Calculated properties

According to r²SCAN, NiSn₄ in Ccce, No. 68 has a plasma energy ħω_p of 5.03 eV, a root-mean-square Fermi velocity of 6.97 ×10⁵ m/s, a bulk resistivity × electron mean free path of 14.9 ×10⁻¹⁶ Ω m², a min. plasma freq. of 4.94 eV, a maximum plasma frequency of 5.10 eV and a ρ × λ (best axis) of 14.7 ×10⁻¹⁶ Ω m². According to r²SCAN, TlMnHfS3 in Cmcm has a modulus of the Mn atomic spin moment with SO coupling of 3.70 μB and a modulus of the Hf atomic spin moment with SO coupling of 0.18 μB. As measured, HgCr2Se4 (Fd-3m) has a band gap of 0.27 eV (4.2 K, optical absorption edge at liquid helium temperature). At the HSE06 level, spinel HgCr₂Se₄ shows a calculated minimum direct energy gap of 0.66 eV. At the HSE06 level, C₂₀H₂₀N₆NiO₁₀ in P-1, No. 2 shows a calculated minimum direct energy gap of 2.48 eV.